- rhombohedral Zn4CdSeTe4 in R3m, no. 160, -2.4% biaxial strain in the (10-10) plane: HISS mean atomic volume 27.7 A^3/atom
- orthorhombic TaGeSi in Cmmm, no. 65: MS0 mean atomic volume 15.2 A^3/atom
- Pd3Ga2B in Pmm2: PET-OMat-S (machine-learned potential) mean atomic volume 14.3 A^3/atom
- orthorhombic Nb in Fddd, no. 70, at 6 GPa: DFT (r2SCAN) mean atomic volume 17.7 A^3/atom [lab value: Nb (Im-3m) at ambient pressure: volume = 18.07 Å³/atom (diffraction)]